Cu6IrO8 (P2/m); r²SCAN; modulus of elasticity in shear: 25 GPa; Young modulus: 65 GPa
Ta26C27 (Fm-3m); r²SCAN; net magnetization: 0.00 μB/atom
B2SO6 (C2/m); HSE06; computed E_g (direct): 8.08 eV
SnGe6 (02-21) (R-3); r2SCAN+rVV10; γ_surf: 1.18 J/m²
manganese aluminum (P-1); r²SCAN; density: 4.88 g/cm3; formation energy ΔE_cp relative to the most competing phases: 26 meV/atom; cohesive energy E_c: 3.71 eV per atom; density of states at the Fermi energy: 0.40 per eV per atom; vs expt.: MnAl (τ (L1_0), P4/mmm): density = 5.2 g/cm³
Ca9Sb2(BO3)3As (P6_3/mcm); r²SCAN; formation energy: -2.61 eV per atom
PbSn3Nb4O12F4 (P2/c), (110) surface; r2SCAN+rVV10 (remark: perhaps lowered by a distortion); γ_surf: 0.88 J/m²
Li4La2BeSiO8 (P-42m); HSE06; net magnetization: 0.00 μB/atom
indium monoselenide (C2/m); HSE06; computed E_g (direct): 1.82 eV; bandgap calculated with spin–orbit coupling (SOC): 1.75 eV; vs expt.: InSe (hexagonal): band gap = 1.32 eV (30 K); InSe (rhombohedral, R3m): smallest direct gap = 1.35 eV
Gd3Al4SiO11N (F222), site: Gd5; PBEsol, at the excited state's structure; depth of the Ce³⁺ 5d level below the conduction band minimum: 0.44 eV
NaLiNb2Te4 (Pnnm); HSE06; computed E_g (direct): 1.00 eV; bandgap calculated with spin–orbit coupling (SOC): 0.86 eV
K3TeF (Pm-3m); r2SCAN+rVV10; net magnetization: 0.00 μB/atom
ScRhGe (P-62m); r²SCAN; density: 7.44 g/cm3; formation energy ΔE_cp relative to the most competing phases: -64 meV/atom; cohesive energy E_c: 5.50 eV per atom; density of states at the Fermi energy: 0.33 per eV per atom
HfTiO4 (I41md); r²SCAN; formation energy: -3.51 eV per atom; vs expt.: HfTiO4 (orthorhombic alpha-PbO2 type, disordered, Pbcn): formation enthalpy = -2034 kJ/mol (powder, 298 K, oxide-melt solution calorimetry with tabulated oxide enthalpies)
RaPd2Sn (Pmmn); r²SCAN; net magnetization: 0.00 μB/atom
BaPt (Fm-3m); the study of doping limits (r2SCAN, against HSE06's band edges); VBM-referenced Fermi energy at the hole-doping limit: 1.26 eV; n-type doping limit (E_CBM − E_F): -1.43 eV
CsCuHfS3 (Cmcm), (010) surface; r²SCAN; γ_surf: 0.29 J/m²
Hf3GeSi2O12 (C2/c), Ni at an interstitial site; the study of a defect (r2SCAN, against HSE06's band edges); defect formation enthalpy at mid-gap E_F under the growth conditions most favourable to the defect: 3.85 eV; Ni_i formation energy (E_F at midgap, elemental Ni reference): 3.78 eV
Ca4La6IrPd39Al10 (Pmm2); r²SCAN; modulus of elasticity in shear: 50 GPa; Young modulus: 133 GPa
PbSb2Te4 (0001) (R-3m); r2SCAN+rVV10; ionization potential: 5.28 eV
Pd8InB (P-3m1); PBEsol; formation energy: -0.30 eV per atom
DyPaO4 (Fd-3m); r²SCAN; density: 9.78 g/cm3; formation energy ΔE_cp relative to the most competing phases: 27 meV/atom
B3AsO6 (P2_12_12_1); r²SCAN; formation energy: -2.20 eV per atom
Au7Hg (0001) (P-6m2); r²SCAN; γ_surf: 0.74 J/m²
Fe3V2O8(AsO4) (Cmcm); r2SCAN+U; formation energy: -1.89 eV per atom
Zr5ZnSn3 (Pnma); r²SCAN; net magnetization: 0.00 μB/atom
Cs4KSnWO3F9 (Pm); r²SCAN; density: 4.72 g/cm3; formation energy ΔE_cp relative to the most competing phases: 21 meV/atom; cohesive energy E_c: 4.52 eV per atom
Ba2PdGeSi2 (Pmm2); optB88-vdW; net magnetization: 0.00 μB/atom
NaAlTe2 (100) (Pna2_1), against: water; r2SCAN+rVV10; semi-local DFT ionization potential (IP): 6.05 eV; semi-local DFT electron affinity (EA): 3.30 eV
Li2Pd2Be (Immm); r²SCAN; density: 5.50 g/cm3; formation energy ΔE_cp relative to the most competing phases: 82 meV/atom; cohesive energy E_c: 3.40 eV per atom; density of states at the Fermi energy: 0.18 per eV per atom
Pb8ThZr6TcO24 (R3); r²SCAN; formation energy: -2.56 eV per atom
Mn2GeSi4O12 (C2); r2SCAN+U+rVV10; mean atomic volume: 11.0 Å3/atom